Calculated properties

tetragonal NiAu₇ [No. 139] was studied in BEEF-vdW (remark: doubtful: it includes the strain energy of another functional's geometry), where its ΔHf equals 0.12 eV per atom.

triclinic ordered Sn₀.₂₅Ge₀.₁₂₅Si₀.₆₂₅ [No. 1] was studied in MS2 (remark: doubtful: it includes the strain energy of another functional's geometry), where its ΔHf equals 0.15 eV per atom.

triclinic Cu₂C₃S₃ [No. 2] was studied in WC (remark: doubtful: it includes the strain energy of another functional's geometry), where its ΔHf equals 0.06 eV per atom.

orthorhombic Ta₃NiGe₂Si₂ [No. 25] was studied in MACE-MPA-0 (machine-learned potential) (remark: doubtful: it relaxed to a cell whose proportions differ from the given one's by over 8%), where its ΔHf equals -0.19 eV per atom.

monoclinic C₂₅H₂₃NS [No. 5] was studied in rVV10, where its ΔHf equals -0.09 eV per atom.

In2SbTe3 [P-3m1] was studied in SevenNet-0 (machine-learned potential) (remark: doubtful: it includes the strain energy of another functional's geometry), where its ΔHf equals -0.25 eV per atom.

Within HSE06, orthorhombic MoRuCoAl [No. 47] is found to have a ΔHf of -0.34 eV per atom.

monoclinic NaLiLuSbS₄ [No. 10] was studied in r2SCAN, where its ΔHf equals -1.43 eV per atom.

Sr2CuFeO3Se [P4/nmm] was studied in SOGGA, where its ΔHf equals -1.80 eV per atom.

Within SCAN, rhombohedral Au₃NbSe₃Te [No. 160] (remark: doubtful: it includes the strain energy of another functional's geometry) is found to have a ΔHf of -0.39 eV per atom.

rhombohedral Ru₃RhCo₃ [No. 160] was studied in MACE-MPA-0 (machine-learned potential), where its ΔHf equals 0.17 eV per atom.

tetragonal Sc₅PtAg₄ [No. 123] was studied in optB86b-vdW (remark: doubtful: it includes the strain energy of another functional's geometry), where its ΔHf equals -0.49 eV per atom.

NbPt2Se3Te3 [Cm] was studied in PET-OMat-S (machine-learned potential) (remark: doubtful: it includes the strain energy of another functional's geometry), where its ΔHf equals -0.40 eV per atom.

Within vdW-DF2, orthorhombic MnIr₃ [No. 63] (remark: doubtful: it includes the strain energy of another functional's geometry) is found to have a ΔHf of 0.03 eV per atom.

orthorhombic BaAg₂MnS₄ [No. 23] was studied in WC (remark: doubtful: it includes the strain energy of another functional's geometry), where its ΔHf equals -0.73 eV per atom.

Within PET-OMAD-S (machine-learned potential), Zn2SnTe4 [I-42m] is found to have a ΔHf of -0.26 eV per atom.

Within r2SCAN, Ba2SrMnO6 [Fm-3m] is found to have a ΔHf of -2.40 eV per atom.

MgLi2SiS4 [Ama2] was studied in WC (remark: doubtful: it includes the strain energy of another functional's geometry), where its ΔHf equals -0.99 eV per atom.

Within optB88-vdW, rhombohedral Pb₅S₃SeTe [No. 160] (remark: doubtful: it includes the strain energy of another functional's geometry) is found to have a ΔHf of -0.68 eV per atom.

Within PBEsol, rhombohedral Pb₃Cd₂Te₅ [No. 166] is found to have a ΔHf of -0.32 eV per atom.

monoclinic AsS (arsenic monosulfide) [No. 15] was studied in rev-vdW-DF2, where its ΔHf equals -0.19 eV per atom. Experimentally, it has a formation enthalpy of -134.7 kJ/mol for As4S4, or -0.1745 eV/atom (298.15 K, fluorine bomb calorimetry).

monoclinic Zr₃Pd₂Ni₂Bi₂Sb₂ [No. 6] was studied in HSE06 (remark: doubtful: it includes the strain energy of another functional's geometry), where its ΔHf equals -0.65 eV per atom.

Within LDA, orthorhombic In₃Ga₅P₅As₃ [No. 25] (remark: doubtful: it includes the strain energy of another functional's geometry) is found to have a ΔHf of -0.28 eV per atom.

Within TM, tetragonal AuCuIn₂O₂Se₂ [No. 115] is found to have a ΔHf of -0.63 eV per atom.